r2SCAN run on δ-AuSn [P63/mmc] finished: density of states within about 0.2 eV of the Fermi energy = 0.303 states/eV per atom, average vF = 11.81 10⁵ m/s
PBE run on δ′-Ti2N [I41/amd], (001) surface, 6.7 Å film finished: work function Φ = 3.52 eV
PBE run on YAuSn, (10-10) slab, thickness of about 8 Å, with substitution of the outermost Sn by Ga finished: mean distance to the closest neighbouring atom = 2.788 Å, separation of the outermost nuclei along the surface normal = 7.157 Å, dNN between a substituted site and the rest of the film = 2.546 Å
LDA run on tetragonal ZrO2, neutral O vacancy (V_O), 24-atom cell, Zr-rich growth conditions (remark: doubtful: it includes the strain energy of another functional's geometry) finished: formation enthalpy = 0.79 eV
r2SCAN run on Cd2PCl [R3m], (11-20) surface, 6.5 Å film finished: mean distance to the closest neighbouring atom = 2.465 Å, extent of the slab's atomic coordinates along the surface normal = 4.880 Å, closest atom–atom distance = 2.409 Å
PBE run on SnGe2SeTe2 [P3m1, No. 156] finished: average electron effective mass = 0.21 m_0
PBE run on InN [F-43m], (110) surface, 5.3 Å film finished: E_vac − E_CBM = 4.57 eV; vs experiment: InN (P63mc): electron affinity = 5.8 eV (approximate value)
PBE run on BaFe2S3 [Cmcm, No. 63] finished: volume per atom = 20.2 A^3/atom; vs experiment: volume = 21.70 Å³/atom (diffraction)
PBEsol run on SnO2(0001) slab [P3_221, No. 154], film thickness 10.4 Å finished: ionization energy = 7.38 eV; vs experiment: SnO2 (P42/mnm): ionisation energy = 8.6 eV
rSCAN run on ScGaO3 [R3c] (remark: doubtful: it includes the strain energy of another functional's geometry) finished: formation energy per atom = -2.97 eV atom⁻¹
PBE+D3(BJ) run on CdI2-type MgI2 finished: calculated direct band gap = 3.756 eV
PBE run on Zr2Ag [I4/mmm], (001) surface, 6.0 Å film finished: work function Φ = 3.76 eV
MACE-MPA-0 (machine-learned potential) run on Sn3N4 [I-43d, No. 220] finished: empirical Vickers hardness estimate = 5.987 GPa; vs experiment: Sn3N4 (γ, spinel, Fd-3m): Vickers hardness = 11 GPa
PET-OMat-S (machine-learned potential) run on MgAl3B8 [Pmmm, No. 47], neutral Mg on the Al site (Mg_Al) (site 2 of 2), 48-atom supercell, elemental reference states finished: formation enthalpy = -0.41 eV
PBE+D3(BJ) run on HfNbSe4 [P2/m], sheet, 2 layers finished: cleavage energy Ecl = 0.56 J/m^2
PET-MAD-S 1.6+D3(BJ) (machine-learned potential) run on CdZnO2 [P3m1], (11-20) surface, 3.4 Å film finished: surface energy = 0.93 J/m^2